First-principles data

## calcium orthostannate (Pbam, orthorhombic), substitutional W on the Sn site, 1 in 4
HSE06 results
remark: doubtful: the moment doesn't fit the electron count, so bands are partly filled on this k-mesh
calculated widest band gap in the vicinity of the Fermi level: 2.643 eV
calculated highest occupied to lowest unoccupied eigenvalue gap: 0.000 eV
net spin magnetisation per cell: 1 μ_B
maximum spin magnetic moment on a single atom: 0.927 μ_B
measured: undoped Ca2SnO4 (Pbam): band gap = 5.05 eV

## BaSrSe2O6 (R-3)
r²SCAN results
calculated widest band gap in the vicinity of the Fermi level: 4.717 eV
calculated highest occupied to lowest unoccupied eigenvalue gap: 4.717 eV

## SrBi₂O₄ (C2/m, monoclinic), substitutional Mg on the Bi site (site 2 of 2), 1 in 8
vdW-DF-cx results
calculated widest band gap in the vicinity of the Fermi level: 2.125 eV
calculated highest occupied to lowest unoccupied eigenvalue gap: 0.261 eV

## potassium hexafluorozirconate (C2/c, monoclinic), substitutional O on the F site (5-fold site), 1 in 24
revM06 results
calculated widest band gap in the vicinity of the Fermi level: 6.296 eV
calculated highest occupied to lowest unoccupied eigenvalue gap: 6.296 eV
net spin magnetisation per cell: 1 μ_B
maximum spin magnetic moment on a single atom: 0.761 μ_B

## Na4NiTeO6 (P-1)
r2SCANh results
calculated widest band gap in the vicinity of the Fermi level: 3.479 eV
calculated highest occupied to lowest unoccupied eigenvalue gap: 3.479 eV
maximum spin magnetic moment on a single atom: 1.694 μ_B

## Ba2LaRuO6 (R-3)
HSE06 results
remark: not the ground state
calculated widest band gap in the vicinity of the Fermi level: 2.262 eV
calculated highest occupied to lowest unoccupied eigenvalue gap: 2.262 eV
maximum spin magnetic moment on a single atom: 2.205 μ_B
measured: Ba2LaRuO6 (P-1): ordered moment = 1.96 μB (powder, for Ru, neutron diffraction)

## La₄Ti₃O₁₂ (R3̄, rhombohedral), substitutional Fe on the Ti site (site 2 of 2), 1 in 6
HSE06 results
calculated widest band gap in the vicinity of the Fermi level: 2.342 eV
calculated highest occupied to lowest unoccupied eigenvalue gap: 0.000 eV
net spin magnetisation per cell: 4 μ_B
maximum spin magnetic moment on a single atom: 3.640 μ_B
measured: undoped La4Ti3O12 (R-3): band gap = 3.95 eV (powder, diffuse reflectance onset)

## YScN₂ (R3̄m, rhombohedral), neutral missing Y atom, 28-atom cell
GGA-PBEsol results
remark: doubtful: the moment doesn't fit the electron count, so bands are partly filled on this k-mesh
calculated widest band gap in the vicinity of the Fermi level: 0.555 eV
calculated highest occupied to lowest unoccupied eigenvalue gap: 0.000 eV

## Hf2TiSnS8 (P3m1)
HSE06+D3(BJ) results
calculated widest band gap in the vicinity of the Fermi level: 1.282 eV
calculated highest occupied to lowest unoccupied eigenvalue gap: 1.282 eV

## ordered K₀.₅Na₀.₅MgBi (P4mm, tetragonal), neutral missing K atom, 24-atom cell
MS0 results
calculated widest band gap in the vicinity of the Fermi level: 0.344 eV
calculated highest occupied to lowest unoccupied eigenvalue gap: 0.000 eV

## CoAlCl₆, 2D sheet
GGA-PBEsol results
calculated widest band gap in the vicinity of the Fermi level: 1.411 eV
calculated highest occupied to lowest unoccupied eigenvalue gap: 1.411 eV

## chalcopyrite CuBS₂, substitutional Na on the Cu site, 1 in 10
HSE06 results
calculated widest band gap in the vicinity of the Fermi level: 2.778 eV
calculated highest occupied to lowest unoccupied eigenvalue gap: 2.778 eV
measured: undoped CuBS2 (I-42d): band gap = 3.61 eV (powder, UV-Vis diffuse reflectance)